Q: What does HSE06 hybrid DFT give for InGa3O6 (Cm)?
A: The theoretical least direct gap is 3.62 eV, the theoretical band gap with spin-orbit coupling is 3.36 eV, the density is 5.93 g/cm³ and the energy above competing phases is 94 meV/atom.
As measured, (In0.25Ga0.75)2O3 (alloy) has a band gap of 4.55 eV (film). As measured, In0.5Ga1.5O3 (alloy, monoclinic beta-Ga2O3 type (dominant), C2/m) has a band gap of 4.55 eV (film).

Task: estimate the r2SCAN meta-GGA result for Pd5B2(01-11) (P-3m1).
Answer: surface energy 1.31 J/m2

Task: estimate the r2SCAN meta-GGA result for Zr24Au10C12AsP (P21/m) (remark: the magnetic order is undecided).
Answer: largest atomic moment 0.02 μB, magnetisation 0.01 T and size of the spin polarisation at Fermi level 1 %

Task: estimate the r2SCAN meta-GGA result for YScNi2 (Amm2).
Answer: shear modulus 22 GPa and Young's modulus 61 GPa

Q: What does DFT (PBEsol) give for moganite (SiO2)?
A: The density is 2.55 g/cm³.
As measured, SiO2 (hexagonal) has a density of 2650 kg/m³ (298 K).

Task: estimate the r2SCAN+rVV10 result for the (100) face of (CO2)(TeF6) (P2/m).
Answer: surface energy 0.12 J/m2

Q: What does r2SCAN meta-GGA give for ZnTa2O6 (Pbcn)?
A: The bulk modulus is 165 GPa.

Task: estimate the r2SCAN meta-GGA result for PbTcO3 (Imma).
Answer: shear modulus 65 GPa and Young's modulus 176 GPa

Q: What does r2SCAN+rVV10 give for CsLi2Ba4As3 (P-3m1)?
A: The energy of formation is -0.98 eV/atom.

Q: What does band alignment in G0W0 (on r2SCAN's bands) give for the (20-1) surface of Zn(N3)2 (C2) (remark: a learned potential puts a cut that couldn't be used 0.05 J/m² lower)?
A: The ionisation energy by G0W0 at the most stable face is 8.43 eV and the electron affinity by G0W0 at the most stable face is 1.92 eV.

Task: estimate the r2SCAN meta-GGA result for NdInO3 perovskite (remark: 4f moments left out).
Answer: net moment 0.00 μB/atom

Task: estimate the r2SCAN+rVV10 result for SnTe2 (I4/mcm).
Answer: mean surface energy of the equilibrium shape 0.29 J/m², share of the equilibrium shape on its main form of face 48 %, flatness of the equilibrium shape 1.06, elongation of the equilibrium shape 1, sphericity of the equilibrium shape 0.96 and formation energy of a 5 nm particle -0.035 eV per atom

Q: What does r2SCAN meta-GGA give for IrP3O9 (Cc)?
A: The density is 4.53 g/cm³, the energy above competing phases is 7 meV/atom and the cohesive energy is 5.23 eV/atom.

Task: estimate the r2SCAN meta-GGA result for Mn4AlSi3N8 (P1).
Answer: volume 10.8 Å³/atom

Q: What does r2SCANh give for K6LaIrTa6O21 (R-3)?
A: The theoretical band gap with spin-orbit coupling is 2.19 eV, the density is 7.48 g/cm³ and the energy above competing phases is -3 meV/atom.

Q: What does r2SCAN+rVV10 give for La4PoTe5 (Pmc21)?
A: The net moment is 0.00 μB/atom.

Q: What does r2SCAN meta-GGA give for Pb6Sc7Hf8N12(0001) (P-31m) (remark: on (0001), next to Pb)?
A: The barrier to splitting gaseous H2 in r2SCAN is 2.05 eV, the energy of H2's fragments side by side in r2SCAN is 1.82 eV and the transition-state energy for splitting H2 in r2SCAN is 2.05 eV.

Q: What does r2SCAN meta-GGA give for CsSc4SnO2Te2(10-12) (P-3m1)?
A: The surface energy is 0.12 J/m2.

Task: estimate the r2SCAN+rVV10 result for In13CmSe21 (P1).
Answer: volume 26.7 Å³/atom

Task: estimate the r2SCAN meta-GGA result for CsNi2Si2 (I4/mmm).
Answer: density 4.58 g/cm³, energy above competing phases 231 meV/atom, cohesive energy 4.02 eV/atom and states at Fermi level 0.50 per eV per atom

Task: estimate the r2SCAN meta-GGA result for Sc3Ti2B4C2H2 (R-3m).
Answer: net moment 0.00 μB/atom

Q: What does r2SCAN+rVV10 give for GdCuMg7Hg23Te32 (Cm)?
A: The shear modulus is 12 GPa and the Young's modulus is 34 GPa.

Q: What does r2SCAN meta-GGA give for CdAl2As2Te (Cmc21)?
A: The density is 4.65 g/cm³ and the cohesive energy is 3.26 eV/atom.

Task: estimate the r2SCAN meta-GGA result for CsRuIr2As3 (F222).
Answer: shear modulus 24 GPa and Young's modulus 61 GPa